Calculated properties

r2SCAN gives the (11$\bar{2}$0) facet of ordered Cd$_{0.5}$Mg$_{0.5}$Te (P3m1) (thickness t = 9.3 Å) an ionization energy of 5.96 eV.
LDA predicts that the (001) facet of thenardite (Na$_2$SO$_4$) (thickness t = 12.5 Å) has an ionization energy of 7.14 eV.
LDA predicts that an arsenic dopant on an oxygen site (AsO) (next to 2 Al, 1 Cu and 1 In) in ordered CuIn$_{0.5}$Al$_{0.5}$O$_2$ (P2/m) (6.25% As substitution) has a unit-cell parameter a of 5.395 Å, a cell parameter along the b axis of 3.066 Å, a lattice constant c of 6.100 Å, an average bond length at the dopant site (4 nearest neighbors) of 2.488 Å and a relative change in mean atomic volume of 2.805 %.
r2SCAN predicts that the (110) facet of half-Heusler SnAuLu (thickness t = 11.8 Å) has a mean density of states in a window of roughly ±0.2 eV centred on E$_F$ of 0.370 states/eV per atom.
PBEsol predicts that the (010) facet of NiFeB (Ima2) (thickness t = 5.0 Å) has a net magnetic moment μ of 0.83 μB/atom.
PBEsol gives the (10$\bar{1}$0) facet of Zn$_2$CuIrLu$_4$ (R$\bar{3}$m) (thickness t = 6.9 Å) a mean density of states in a window of roughly ±0.2 eV centred on E$_F$ of 0.595 states/eV per atom.
PBEsol gives the (100) facet of TiGeO$_4$ (Pmn2$_1$) (thickness t = 4.4 Å) an E$_{vac}$ − E$_{CBM}$ of 5.71 eV.
PBE predicts that NbTa$_2$Ge$_6$ (C222) has a volume per atom of 16.4 Å3/atom.
PBEsol gives the (100) facet of Cu$_2$ThGe$_2$ (I4/mmm) (thickness t = 4.1 Å) a surface energy σ of 1.55 J m-2.
PBE+D3(BJ) predicts that a neutral vacancy on the hafnium sublattice (VHf) in ZrHf$_2$Se$_6$ (P$\bar{3}$m1) (36 atoms per supercell) (remark: doubtful: the moment doesn't fit the electron count, so bands are partly filled on this k-mesh) has a total spin magnetic moment of the cell of 1.751 μ_B and a largest single-site spin moment (m$_{max}$) of 0.185 μ_B.
r2SCAN predicts that ZnBa$_2$Ge$_2$O$_7$ (P$\bar{4}$2$_1$m) has a unit-cell parameter a of 8.373 Å and a lattice constant c of 5.572 Å.
GFN1-xTB (tight binding) predicts that a neutral Ge vacancy (site 1 of 2) in 4H-Ge (P63/mmc) (under -3% of biaxial strain in the (0001) plane, 32-atom cell, from the pure elements) has a formation energy E$_f$ of 0.12 eV.
MACE-MPA-0+D3(BJ) (machine-learned potential) predicts that V$_2$ZrO$_6$H$_2$ (P$\bar{3}$m1) (remark: doubtful: it relaxed to a cell whose proportions differ from the given one's by over 8%) has an elastic constant C$_{44}$ of 9.04 GPa and a Poisson's ratio (Hill) of 0.323.
As measured, MgSiO3 (enstatite, Pbca) has a band gap of 8.8 eV (300 K, normal-incidence specular reflectance). HSE06 predicts that MgSiO$_3$ (C2/m) has a calculated maximum gap around the Fermi energy of 6.487 eV and a calculated energy separation between the highest filled and lowest empty states of 6.487 eV.
PBE predicts that the (010) surface of BaZrFe4P4 (C2/m) (5.7 Å film) (remark: doubtful) has a mean density of states in a window of roughly ±0.2 eV centred on E$_F$ of 0.919 states/eV per atom.
PBEsol predicts that the (010) surface of NiSb2 (Pnnm) (15.7 Å film) has a surface energy σ of 0.97 J m-2.
LDA predicts that an iron dopant on a cadmium site (FeCd) in Cr$_2$CdS$_4$ (I4$_1$/amd) (site fraction 1/4) (remark: doubtful: the moment doesn't fit the electron count, so bands are partly filled on this k-mesh) has a total spin magnetic moment of the cell of 23.69 μ_B and a largest single-site spin moment (m$_{max}$) of 3.223 μ_B.
PBE gives NiPtGe (I$\bar{4}$m2) a unit-cell parameter a of 3.869 Å, a lattice constant c of 6.206 Å, a mass density of 11.67 g/cc, a mean nearest-neighbor separation of 2.480 Å and a smallest interatomic separation of 2.480 Å.
Measurements on RbI (Fm-3m) find a = 7.33 Å (rock salt, 298 K). PBE predicts that rocksalt RbI has a unit-cell parameter a of 7.485 Å.
In experiments on InN (wurtzite, P63mc), the Debye temperature is 660 K (calorimetric, calorimetry). PBE predicts that InN (F$\bar{4}$3m) (remark: doubtful) has a longitudinal wave speed c$_L$ in a polycrystal of 5.304 km s⁻¹, a transverse wave speed c$_T$ in a polycrystalline solid of 2.734 km s⁻¹ and a Debye temperature derived from elastic moduli of 360.9 K.
WC gives the (111) surface of NiSi2 (Fm-3m) (9.4 Å film) a mean density of states in a window of roughly ±0.2 eV centred on E$_F$ of 0.350 states/eV per atom.
PBE gives the (110) facet of SnPb$_2$Se$_2$Te (I4/mmm) (thickness t = 9.2 Å) an E$_{vac}$ − E$_{CBM}$ of 3.68 eV.
HSE06@PBE gives ordered InTe$_{0.5}$Se$_{0.5}$ (C2/m) a calculated minimum direct band gap of 1.202 eV.
PBE gives a neutral vacancy on the phosphorus sublattice (VP) in a sheet of AsPTe$_3$ (30 atoms per supercell, pure elements as reference) (remark: doubtful) a formation energy E$_f$ of 1.34 eV.
r2SCAN gives the (110) surface of thortveitite-type In2Ge2O7 (C2/m) (5.2 Å film) an E$_{vac}$ − E$_{CBM}$ of 5.40 eV.
PBEsol gives ordered Ta$_{0.25}$Nb$_{0.75}$N (Imm2) a volume per atom of 10.4 Å3/atom.
PET-MAD-S 1.6 (machine-learned potential) gives AuAg9Bi2 (Cmmm) a bulk modulus B$_0$ of 88 GPa.
PBE predicts that an atomically thin sheet of WSeTe (remark: doubtful) has an E$_{vac}$ − E$_{CBM}$ of 3.80 eV.
MACE-MPA-0 (machine-learned potential) gives Tl$_9$SbAs$_2$S$_9$ (P3m1) a mixing enthalpy with respect to R3m Tl$_3$AsS$_3$ and R3m Tl$_3$SbS$_3$ of 2.969 meV per atom.
PBEsol gives PbSn$_2$GeSi$_8$ (Cm) a mass density of 4.324 g/cc, a mean nearest-neighbor separation of 2.427 Å, a unit-cell parameter a of 15.06 Å, a cell parameter along the b axis of 4.043 Å, a lattice constant c of 9.727 Å and an angle β between the conventional lattice vectors a and c of 105.9 °.
vdW-DF predicts that the (111) surface of vacancy-ordered double perovskite Rb2PdCl6 (Fm-3m) (5.7 Å film) has an ionization energy of 6.57 eV.
In experiments on SiC (F-43m), the volume is 10.35 Å³/atom (diffraction). r2SCAN gives 3C-SiC a volume per atom of 10.4 Å3/atom.